* Mg4SSe3 (Pm-3m), -1.6% uniaxial strain along [110]: PBEsol wavenumber of the lowest-lying optical phonon at the Brillouin zone centre (negative if imaginary) 78.73 1/cm
* ZnAl2O4 spinel (#227), -1.5% biaxial strain in the (001) plane: rigid-ion Morse (force field) average volume per atom 9.2 Å^3/atom; vs lab value: unstrained ZnAl2O4 (Fd-3m): volume = 9.46 Å³/atom (diffraction)
* Ba3SrTa2Se9 (P-3m1): TM (remark: doubtful: the gap is so narrow that the bands may be inverted) hole effective mass m_h* harmonically averaged over directions 0.599 mₑ
* rhombohedral SrPd3PtAg (#160): r2SCAN mass per unit volume 10.65 g/cc, average nearest-neighbor distance ⟨d_NN⟩ 2.839 Å, lattice parameter along the a axis 5.398 Å, unit-cell parameter c 13.15 Å, avg. distance from Pd to its 6 NNs 2.696 Å, avg. distance from Pt to its 6 NNs 2.690 Å
* famatinite Cu3SbS4 (I-42m), +2% uniaxial strain along [100]: PBEsol wavenumber of the lowest-lying optical phonon at the Brillouin zone centre (negative if imaginary) 73.21 1/cm
* tetragonal ordered Hf0.75Zr0.25O2 (#115), -1.5% biaxial strain in the (100) plane: TM computed E_g 4.36 eV
* orthorhombic ordered Ba0.5Sr0.5Ir2Ge2 (#65): PBEsol N(E) within ~0.2 eV of E_F 0.283 states/eV per atom, Voigt–Reuss–Hill shear modulus 64.72 GPa, VRH Young's modulus 157.8 GPa, Poisson's ratio (Hill) 0.219, aggregate compressional wave velocity V_P 4.043 km s⁻¹, polycrystalline shear wave velocity 2.426 km s⁻¹
* monoclinic AgGaSe2O8 (#12): MS2 (remark: doubtful: it includes the strain energy of another functional's geometry) formation energy per atom -0.88 eV per atom